Computed values

trigonal Al5InSb6 [P3m1] by MACE-MPA-0+D3(BJ) (machine-learned potential) => ΔEf -0.1 eV/atom
orthorhombic PdSe2 [Pbca] by DFT-LDA => ΔEf -0.3 eV/atom
orthorhombic Co2Fe3Ni [Cmmm] by MACE-MPA-0 (machine-learned potential) => ΔEf 0.0 eV/atom
trigonal I2KTl [P-3m1] by r2SCAN meta-GGA => ΔEf -1.3 eV/atom
cubic Al4Fe4Sr3 [I-43m] by DFT (PBE) => ΔEf -0.1 eV/atom
monoclinic Nb2SSe7W2 [Pm] by PBE+D3(BJ) => ΔEf -0.7 eV/atom
alpha-Si2Sr by DFT (PBEsol) => ΔEf -0.4 eV/atom [experiment: Si2Sr (I41/amd): formation enthalpy -120.9 kJ/mol (298 K, Knudsen effusion mass spectrometry and weight loss)]
AuPb2Sn2 [Aea2] by r2SCAN meta-GGA (remark: doubtful: it includes the strain energy of another functional's geometry) => ΔEf 0.0 eV/atom
tetragonal Nd2O4Pd [I4/mmm] by r2SCAN meta-GGA (remark: doubtful: it includes the strain energy of another functional's geometry) => ΔEf -2.5 eV/atom
hexagonal AsIRu [P-6m2] by rev-vdW-DF2 => ΔEf 0.2 eV/atom
tetragonal Ca2F8SnSr [P4mm] by PET-MAD-S 1.6+D3(BJ) (machine-learned potential) => ΔEf -3.6 eV/atom
orthorhombic C5Ta2W2Zr [Imm2] by DFT (PBEsol) => ΔEf -0.4 eV/atom